DFT results

- bismuth vanadium oxide (BiVO4) (space group No. 65): revPBE mean atomic volume 13.3 Å^3/atom; vs measured: BiVO4 (Pbcn): volume = 13.44 Å³/atom (diffraction)
- CoRu2Ni (space group P-6m2): PET-OMat-S (machine-learned potential) mean atomic volume 12.4 Å^3/atom
- Li-Ca-Tl compound LiCa2Tl (space group No. 225): PBEsol mean atomic volume 27.6 Å^3/atom
- bismuth oxide (Bi2O3) (space group No. 227): r2SCAN+rVV10 mean atomic volume 17.3 Å^3/atom; vs measured: Bi2O3 (P-421c): volume = 16.91 Å³/atom (diffraction)